Compound  Symmetry  measured  Method  Remark  Result
BaPdRhO6  P312, no. 149  -  r2SCAN  -  electrons per atom (filled shells, Ba 5p) 5.9; band centre from the valence band top (filled shells, Ba 5p) -10.80 eV; electrons per atom (filled shells, Pd 4d) 7.8; band centre from the valence band top (filled shells, Pd 4d) -4.11 eV; electrons per atom (filled shells, Rh 4d) 6.5; band centre from the valence band top (filled shells, Rh 4d) -4.59 eV
K6CuF12  R-3, no. 148  -  r2SCAN  -  mean electron mass 9.90 electron masses
CaNiO3  P63mc  -  r2SCAN+U  -  mean Bader basin volume (Ca) 12.4 Å³; mean Bader basin volume (Ni) 6.4 Å³; mean Bader basin volume (O) 12.4 Å³
rock-salt LiBr  Fm-3m  band gap 7.6 eV  HSE06  -  calculated band gap 6.2 eV
BaLaCuS3  Cmcm, no. 63  -  r2SCAN+rVV10  -  distance to the next valence band 0.00 eV
NaFeVS3  P2_1/m, no. 11  -  r2SCAN  -  energy of formation -1.1 eV per atom
thallium tantalum selenide  I-43m, no. 217  -  r2SCAN+rVV10  -  electrons per atom (filled shells, Tl 6s) 1.9; band centre from the valence band top (filled shells, Tl 6s) -3.94 eV; electrons per atom (filled shells, Tl 6p) 1.0; electrons per atom (filled shells, Ta 5d) 3.7; electrons per atom (filled shells, Se 4p) 4.4; band centre from the valence band top (filled shells, Se 4p) -1.62 eV
Ba3CaPb2  Ibam  -  r2SCAN  -  calculated least direct gap 0.30 eV; calculated band gap with spin-orbit coupling 0.00 eV
Ta2Nb3Mo  Cmmm  -  r2SCAN  -  states at the Fermi level 1.17 per eV per atom
Li(NH3)I  Cmc2_1, no. 36  -  r2SCAN+rVV10  -  gap slope with pressure 206 meV/GPa; calculated gap slope with log volume -2.79 eV; calculated least direct gap slope with log volume -2.79 eV; hydrostatic bulk modulus 13.6 GPa
HfZr4C5  I4/mmm, no. 139  -  r2SCAN  metallic, and in good metals electrons carry most of the heat  electronic thermal conductivity by Wiedemann Franz at 300 K 39 W/(m K); bulk over shear modulus 1.32; longitudinal sound speed 7.78 km/s; transverse sound speed 4.78 km/s; mean sound speed 5.27 km/s; Debye temperature 668 K; minimum lattice thermal conductivity 1.7 W/(m K)
C16H10N4O5  C2/c, no. 15  -  r2SCAN+rVV10  -  volume 9 Å³ per atom
TbAu3Al7  R-3c  -  r2SCAN  -  colour CIELAB (L*) 81; colour CIELAB (a*) 0.00; colour CIELAB (b*) 1; colour CIELAB (C*) 1
YSc2AuC  P4/mmm, no. 123  -  r2SCAN  -  wavelength (dip in reflectance) 570 nm; reflectance (dip in reflectance) 41 %
Hf2Pd4ZnAl  P-3m1, no. 164  -  r2SCAN  -  reflectance (450 nm) 43 %; reflectance (550 nm) 33 %; reflectance (633 nm) 42 %; reflectance (650 nm) 46 %
Y5RhGa2  Pbam, no. 55  -  r2SCAN  -  nearest neighbours (Y–Rh) 2.73 Å; nearest neighbours (Y–Ga) 3.04 Å
RuPdGa2  P4/mmm, no. 123  -  r2SCAN  metallic, and in good metals electrons carry most of the heat  bulk over shear modulus 2.67; longitudinal sound speed 5.30 km/s; transverse sound speed 2.65 km/s; mean sound speed 2.98 km/s; Debye temperature 369 K; minimum lattice thermal conductivity 1.0 W/(m K)
Mg2IrSi2  P4/mbm, no. 127  -  r2SCAN  -  permittivity at 633 nm (ε1) 9.7; permittivity at 633 nm (ε2) 11
Ti6Pt7Ga16  Fm-3m  -  r2SCAN  -  field gradient Vzz (Ti) 1.84 ×10²¹ V/m²; field gradient's asymmetry (Ti) 0.00; quadrupole coupling size (Ti) 11.0 MHz; highest NQR line (Ti) 2.35 MHz
KAgVBr6  C2, no. 5  -  r2SCAN+U+rVV10  -  energy of formation -1.0 eV per atom
Cr3Ta8O24  Pmm2, no. 25  -  r2SCAN+U  -  mean Bader basin volume (Cr) 8.0 Å³; mean Bader basin volume (Ta) 9.2 Å³; mean Bader basin volume (O) 12.8 Å³
Tl2Pb2NpO6  C2/m, no. 12  -  r2SCAN+U  -  volume 20 Å³ per atom
YScIn2  Fm-3m, no. 225  -  r2SCAN  -  states at the Fermi level 0.38 per eV per atom
V3RhC  C2/m, no. 12  -  r2SCAN  -  calculated band gap 0.0 eV
InAlO3  R-3, no. 148  -  r2SCAN  -  quadrupole coupling size (Al) 1.79 MHz; highest NQR line (Al) 0.536 MHz; field gradient Vzz (O) -3.84 ×10²¹ V/m²; field gradient's asymmetry (O) 0.79; quadrupole coupling size (O) 2.38 MHz; highest NQR line (O) 0.651 MHz
TlCuPO4  C2/c  -  r2SCAN+U  -  volume 15 Å³ per atom
SrLaPdPt  Amm2, no. 38  -  r2SCAN  -  mean Bader basin volume (Sr) 19.3 Å³; mean Bader basin volume (La) 23.6 Å³; mean Bader basin volume (Pd) 29.8 Å³; mean Bader basin volume (Pt) 31.6 Å³
Mg2CoH4  Cmcm, no. 63  -  r2SCAN  -  net moment 0.0 μB per atom
BaSr3Cu  Pm-3m, no. 221  -  r2SCAN  -  bulk modulus 16 GPa
CaTiPt2Zn  I-4m2, no. 119  -  r2SCAN  -  quadrupole coupling size (Ti) 4.02 MHz; highest NQR line (Ti) 0.862 MHz; field gradient Vzz (Zn) 1.71 ×10²¹ V/m²; field gradient's asymmetry (Zn) 0.00; quadrupole coupling size (Zn) 5.04 MHz; highest NQR line (Zn) 1.51 MHz
Sc3Pt2Zn3  P-62m, no. 189  -  r2SCAN  -  unscreened plasma energy of free electrons 3.73 eV; least unscreened plasma energy over polarisations 3.17 eV; lowest plasmon 13.11 eV; plasmonic quality −ε1/ε2 at 633 nm 0.25; sunlight absorbed by an opaque piece 35 %; daylight through a 10 nm film 26 %
Ni2PtSn  Fm-3m, no. 225  -  r2SCAN  -  absorption of a small sphere in water (400 to 700 nm) 22 μm²/μm³; absorption of a small sphere in water (700 to 1350 nm) 6.3 μm²/μm³